Computed values

According to PBE, CdSe (#194) has a calculated bandgap energy of 0.00 eV. Experimentally, CdSe (P63mc) has a band gap of 1.7 eV (300 K). At the r²SCAN level, B2 RuSc (#221) shows a bulk resistivity at room temperature of 6.7 micro-ohm cm. According to PBE+D3(BJ), BeO (P42/mnm) has a calculated minimum direct energy gap of 7.299 eV. In the lab, BeO (P63mc) shows a band gap of 10.6 eV. According to PBE, MgGeN2 (#160) ((0001) biaxial strain, ε = +1.5%) has an energy difference ΔE with respect to the unstrained lattice of 5.092 meV/atom and an average of the two in-plane principal stresses (tension taken as positive) of 4.367 GPa. According to HSE06@PBE, AlGaN2 (#123) ((001) biaxial strain, ε = -2.4%) has a calculated bandgap energy of 2.37 eV. At the PBEsol level, ZnMg3O4 (#123) shows a mean atomic volume of 9.5 Å3/atom. At the PBE+D3 level, zinc-blende ZnSe ((001) biaxial strain, ε = -1.6%) shows an energy difference ΔE with respect to the unstrained lattice of 2.988 meV/atom and an average of the two in-plane principal stresses (tension taken as positive) of -1.291 GPa. At the PBEsol level, rock-salt RbCl (#225) (under 2 GPa pressure) shows a mean atomic volume of 31.8 Å3/atom. Experiment gives RbCl (Fm-3m) at ambient pressure a volume of 35.63 Å³/atom (diffraction). According to GLLB-SC, ZnSr2N2 (#139) (same cell size and shape as Ca2ZnN2) has a reciprocal of the direction-averaged inverse hole effective mass of 0.629 m0. According to LDA, MoWN2 (#187) (same cell size and shape as TiMoN2) has a calculated bandgap energy of 0.00 eV. At the SevenNet-l3i5 (machine-learned potential) level, Cu3Pt (#47) shows a mean atomic volume of 12.9 Å3/atom. At the PBEsol level, BAl2As3 (I-4m2) shows a crystallographic density D_x of 4.076 g/cm^3, an average distance from each atom to its closest neighbor of 2.302 Å, a unit-cell parameter a of 3.767 Å, a c-axis lattice parameter of 16.62 Å and a mean distance d_avg of the 4 nearest atoms from the B site of 2.194 Å. According to PBE+D3(BJ), Na3As-type Na3Sb has a reciprocal of the direction-averaged inverse hole effective mass of 0.202 m0. At the PBEsol level, bcc V (under 12 GPa pressure) (remark: doubtful) shows a bulk resistivity at room temperature of 19.8 micro-ohm cm. In experiments on V (Im-3m) at ambient pressure, the resistivity is 20 μΩ cm (293 K). At the PBEsol level, Li4IBr3 (Pm-3m) shows a G_Hill of 17.53 GPa, a polycrystalline Young's modulus (Hill) of 43.23 GPa, a maximum zone-centre phonon frequency ω_max of the modelled cell of 306.0 1/cm, a LiBr–LiI mixing energy (Fm-3m endmembers as reference) of 21.42 meV/atom, an isotropic Poisson ratio (VRH) of 0.233 and a longitudinal sound velocity v_l (polycrystalline) of 3.631 km/s. At the PET-MAD-S 1.6 (machine-learned potential) level, zinc-blende ZnS (F-43m) shows a mean κ_lat (T = 300 K) of 43.66 W/(m·K) and an isotropic average of the lattice thermal conductivity tensor at 300 K in the absence of isotopic disorder of 50.29 W/(m·K). In experiments on it, the thermal conductivity is 0.27 W/(cm K) (cubic, 300 K). At the PBEsol level, Mo2Ta (#139) shows an ab-plane ρ × λ of 8.268 10⁻¹⁶ Ω m² and a ρλ product along [001] of 9.622 10⁻¹⁶ Ω m². At the PET-OMAD-S (machine-learned potential) level, rock-salt PbTe shows a mean atomic volume of 33.4 Å3/atom. Experimentally, it has a volume of 33.73 Å³/atom (diffraction). At the PBE level, MgHgS2 (P-4m2) shows an electron effective mass m* of 0.15 m0. At the PET-OMAD-S (machine-learned potential) level, zinc-blende CdTe (F-43m) (+1.5% biaxial strain in the (001) plane) shows a mean atomic volume of 34.6 Å3/atom. Experimentally, unstrained CdTe (F-43m) has a volume of 34.01 Å³/atom (diffraction). According to PET-OMAD-S (machine-learned potential), B1 CdO (under 8 GPa pressure) has a mean atomic volume of 12.3 Å3/atom. In the lab, CdO (Fm-3m) at ambient pressure shows a volume of 12.95 Å³/atom (diffraction). At the mBJ level, Na2O (#225) (under 15 GPa pressure) shows an electron effective mass m* of 0.55 m0. According to PBEsol, Al4SbAs3 (#121) has an elastic constant C13 of 50.40 GPa, an elastic constant C33 of 98.90 GPa, an elastic constant C44 of 46.77 GPa, an isotropic Poisson ratio (VRH) of 0.271, an estimated Vickers hardness (empirical correlation) of 5.454 GPa and a longitudinal sound velocity v_l (polycrystalline) of 5.452 km/s. At the PET-MAD-S 1.6 (machine-learned potential) level, WIr2Al (P4/mmm) shows a bulk modulus of 236 GPa.